DFT results

GGA-PBEsol gives GaAuScY (P-43m) (-1.6% (001) biaxial strain) a D_calc of 8.189 g/cm^3, a ⟨dNN⟩ of 2.946 Å, a min. Au–1NN distance of 2.935 Å, a distance from Au to its farthest first-shell neighbor of 3.021 Å and a strain component in the direction normal to (001) of 2.342 %.
PET-OMAD-S (machine-learned potential) predicts that Ir3Pt (Cmmm) (+0.8% uniaxial strain along [100]) has a volume of 14 Å^3/atom.
GGA-PBEsol predicts that beta-Ge3N4 (P63/m) (+1% biaxial strain in the (0001) plane) has a unit-cell parameter a of 8.137 Å, a c-axis length of 3.071 Å, a D_calc of 5.166 g/cm^3, a ⟨dNN⟩ of 1.845 Å, a min. N–1NN distance of 1.844 Å and a distance from N to its farthest first-shell neighbor of 1.862 Å. As measured, unstrained Ge3N4 (rhombohedral, R-3) has a density of 5.25 g/cm³ (pycnometry). As measured, unstrained Ge3N4 (β, P63/m) has a = 8.028, c = 3.077 Å.
WC predicts that LiFe6Ga4 (R-3m) (remark: doubtful: it includes the strain energy of another functional's geometry) has an E_f of -0.2 eV/atom.
DFT-LDA predicts that Ga4TeSe3 (P3m1) has an electron effective mass m* of 0.08 mₑ.
GGA-PBE gives Ni3Zr2Ba2O8 (I4/mmm) a density of states within about 0.4 eV of the Fermi energy of 0.510 states/eV per atom and a near-EF spin polarization of -5.55 %.
LDA (VWN) gives In2O3 (Pnma) (remark: doubtful: it includes the strain energy of another functional's geometry) a ΔE relative to Ia-3 of 216.1 meV atom⁻¹.
r2SCAN meta-GGA gives cementite (iron carbide) (Pnma) (+2% strain applied along the [001] axis) a net magnetic moment μ of 1.7 μB per atom. When unstrained Fe3C (cementite, Pnma) is measured, the saturation moment per atom is 1.2 μB (291 K, average per Fe atom at 18 C).
DFT-LDA gives Ni3Co3Mg2C2 (P-4m2) (+3% (001) biaxial strain) a unit-cell parameter a of 3.820 Å, a c-axis length of 7.331 Å, a D_calc of 6.604 g/cm^3, a ⟨dNN⟩ of 2.025 Å, a min. Ni–1NN distance of 1.838 Å and a distance from Ni to its farthest first-shell neighbor of 1.910 Å.
DFT-LDA predicts that CoMnSe (F-43m) has a net magnetic moment μ of 1.3 μB per atom.
PBE0 predicts that wurtzite gallium phosphide (P63mc) has a calculated energy gap of 2.9 eV. Experimentally, GaP (P63mc) has a band gap of 2.19 eV (nanostructure, film, 10 K, photoluminescence excitation).
PBE+rVV10L gives PtTaS4 (P2/m) a density of states within about 0.2 eV of the Fermi energy of 0.588 states/eV per atom.
DFT-LDA predicts that Co3IrSi4 (Pm) has a net magnetic moment μ of 0.0 μB per atom.
r2SCAN meta-GGA predicts that B2 AuZn has an E_f of -0.2 eV/atom. As measured, it has a formation enthalpy of -46.1 kJ/mol, or -0.239 eV/atom (298 K).
GGA-PBEsol predicts that AlCuTi (I4mm) has a θD from elastic constants of 485.5 K.
DFT-LDA gives SnGe6C (P3m1) (+2% uniaxial strain along [0001]) a volume of 20 Å^3/atom.
GGA-PBEsol predicts that Ni2MgO3 (P-3m1) has an elastic modulus C44 of 102.6 GPa, a maximum local spin moment of 1.559 μB, a VRH Poisson's ratio of 0.294, an isotropic aggregate VP of 7.465 km/s, a transverse sound velocity vt of the polycrystalline aggregate of 4.033 km/s and a θD from elastic constants of 642.8 K.
GGA-PBEsol gives InAg4Ge (P-6m2) (remark: doubtful: it includes the strain energy of another functional's geometry) an E_f of 0.1 eV/atom.
optB86b-vdW predicts that actinium (Ac) (Fm-3m) has a density of states within about 0.2 eV of the Fermi energy of 1.944 states/eV per atom, a G_VRH of 14.88 GPa, a modulus of elasticity (Hill average) of 37.44 GPa, an elastic modulus C11 of 38.54 GPa, an elastic modulus C12 of 19.48 GPa and an elastic modulus C44 of 20.06 GPa.
PET-MAD-S 1.6 (machine-learned potential) gives silica (SiO2) (I41/amd) a ΔE relative to P6322 of 206.2 meV atom⁻¹.
GGA-PBEsol predicts that In5CdLi6 (P3m1) has a unit-cell parameter a of 4.736 Å, a c-axis length of 11.69 Å, a D_calc of 5.328 g/cm^3 and a ⟨dNN⟩ of 2.857 Å.
MACE-MPA-0 (machine-learned potential) predicts that Cd2PI (P3m1) (+3% strain applied along the [11-20] axis) has an elastic strain energy of 2.742 meV atom⁻¹ and a uniaxial normal stress (compression negative) of 0.957 GPa.
GGA-PBEsol gives InBNP (P3m1) (pressure: 12 GPa) a unit-cell parameter a of 3.245 Å, a c-axis length of 5.574 Å, a D_calc of 5.574 g/cm^3, a ⟨dNN⟩ of 1.781 Å, a min. N–1NN distance of 1.516 Å and a distance from N to its farthest first-shell neighbor of 1.516 Å.
rev-vdW-DF2 predicts that Au5In3O4 (Cm) has an Au-site bond length averaged over the 2 nearest neighbours of 2.057 Å.